Simulation summary

SrZn2P2 (P-3m1); HSE; calculated band gap: 1.51 eV [experiment: band gap = 1.7 eV (powder, diffuse reflectance)]
Sr8Cr7TeO32 (P1); evGW0; calculated band gap: 5.84 eV
CaCu3Mn3RuO12 (R-3); r²SCAN; calculated band gap: 0.00 eV
Ag2SiS3 (P21/c); evGW0; calculated band gap: 2.87 eV
Hf12Sn3TcO32 (C2); HSE; calculated band gap: 3.80 eV
Hf15TcO32 (P1); HSE; calculated band gap: 3.69 eV
Ag2SiTeS2 (Imm2); G0W0 with spin-orbit coupling; calculated band gap: 1.82 eV
MgTeO4 (P21/c); HSEsol; calculated band gap: 3.55 eV
KInTe2 (I4/mcm); HSE; calculated band gap: 1.76 eV
LiTlZnS2 (I-4m2); r2SCANh; calculated band gap: 2.69 eV
Ta2PtTe7 (C2/m); r2SCAN+D4; calculated band gap: 0.00 eV
Ti15RuS32 (R-3m); r2SCANh; calculated band gap: 0.00 eV
AgIn5Te8 (P-42m); DD-r2SCANH with spin-orbit coupling; calculated band gap: 1.03 eV [experiment: band gap = 1.11 eV (optical)]
CrSnSe3 (R-3); r2SCAN+rVV10; calculated band gap: 0.49 eV
CdInF5 (C2/c); HSE; calculated band gap: 5.40 eV
zirconium tin carbide MAX phase (P63/mmc); r2SCAN+rVV10; calculated band gap: 0.00 eV
Si3As4 (I-42m); G0W0 with spin-orbit coupling; calculated band gap: 0.89 eV
NaLaMgTeO6 (P21/m); DD-RSH-CAM with spin-orbit coupling; calculated band gap: 6.49 eV
spinel Lu2MgSe4; DD-r2SCANH with spin-orbit coupling; calculated band gap: 2.72 eV
Mg4Ti5SiO16 (Cm); r2SCANh; calculated band gap: 3.79 eV
Sr3La4O9 (Cc); HSE; calculated band gap: 5.31 eV
barium diselenite (P21/c); HSE; calculated band gap: 5.10 eV
Bi2GeTe4 (R3m); HSE; calculated band gap: 0.57 eV [experiment: Bi2GeTe4 (R-3m): band gap = 0.18 eV]
BaHfN2 (P4/nmm); HSE; calculated band gap: 2.34 eV [experiment: band gap = 2.17 eV (polycrystal, optical absorption edge)]
Li2Pb2S3 (C2/m); HSE06+D3; calculated band gap: 1.14 eV
Zn3TeSe2 (Cc); HSE; calculated band gap: 2.27 eV
CuIn3As2Se2 (P-4m2); r2SCAN+rVV10; calculated band gap: 0.00 eV
BaYCuTe3 (Cmcm); HSE; calculated band gap: 1.16 eV
CdBe4Te5 (I-4); DD-r2SCANH with spin-orbit coupling; calculated band gap: 2.88 eV
Ca8HfTi15O40 (Cm); r2SCANh; calculated band gap: 4.36 eV
Y7InCr8Te8O48 (P-1); r2SCANh; calculated band gap: 3.77 eV
Y8MnSc23O48 (P1); HSE; calculated band gap: 3.23 eV